Calculated properties

We ran M05 on K2NaLaF6 (space group #87) (-1.5% (001) biaxial strain) and found that its theoretical band gap is 9.19 eV.
When Rb2K2Ag2AsP (space group #1) (P1 ordering, 67% unlike pairs) is calculated with hybrid DFT (HSE06) (remark: doubtful: it includes the strain energy of another functional's geometry), the relative energy E_rel (reference: Pm ordering) is 0.110 meV atom⁻¹.
We ran DFT (PBEsol) on RuPt4NiAl4 (space group Amm2) and found that its lowest ω_opt(Γ) (< 0 if imaginary) is 48.51 cm⁻¹.
We ran MVS on HI3 (space group #11) (remark: doubtful) and found that its electron band mass is 0.84 mₑ.
We ran HSE06+D3(BJ) on Zr2V2SSe7 (space group #156) and found that its theoretical band gap is 0.00 eV.
We ran r2SCAN+D3(BJ) on C5H4N2Se2 (space group P21/m) (at 0.5 GPa) and found that its maximum distance from Se to its first-shell neighbors is 1.887 Å and its (V − V0)/V0 is -2.619 %.
We ran DFT (PBEsol) on Sc2CuAgO4 (space group #12) and found that its cell volume per atom is 13.1 Å³ per atom.
When InGa3As2Bi2 (space group #25) is calculated with hybrid DFT (HSE06) (remark: doubtful: it includes the strain energy of another functional's geometry), the E_f is -0.17 eV per atom.
We ran DFT (PBEsol) on CsSbTe2 (space group #160) (shear strain of +1.2% between the [0001] and [11-20] directions) and found that its theoretical band gap is 0.66 eV.
We ran N12-SX on LiICl2 (space group #194) (P = 0.5 GPa) and found that its electron band mass is 0.55 mₑ.
When MgB2GeO6 (space group #148) is calculated with DFT (PBEsol), the electron band mass is 1.05 mₑ.
When RhGe (space group #216) is calculated with DFT (PBEsol), the theoretical band gap is 0.00 eV. Measurements on RhGe (P213) find a band gap of 0 eV (a metal, no gap).
We ran DFT (r2SCAN) on Hf4AuCu2Ga (space group R-3m) and found that its DOS within ~0.2 eV of EF is 0.833 states/eV per atom, its Hill shear modulus is 31.63 GPa, its Hill Young's modulus EH is 88.33 GPa, its second-order elastic constant C11 is 195.8 GPa, its second-order elastic constant C12 is 124.2 GPa and its second-order elastic constant C13 is 106.0 GPa.
We ran DFT (PBEsol) on NiRhAl2 (space group Imm2) and found that its cell volume per atom is 13.1 Å³ per atom.
We ran DFT (PBEsol) on Zn2Co2CuO5 (space group #38) and found that its cell volume per atom is 9.9 Å³ per atom.
When B-Ta2O5 (-4.5% [100] uniaxial strain, lateral dimensions fixed) is calculated with evGW@r2SCAN, the theoretical band gap is 5.57 eV. When unstrained Ta2O5 (phase not stated) is measured, the band gap is 3.9 eV.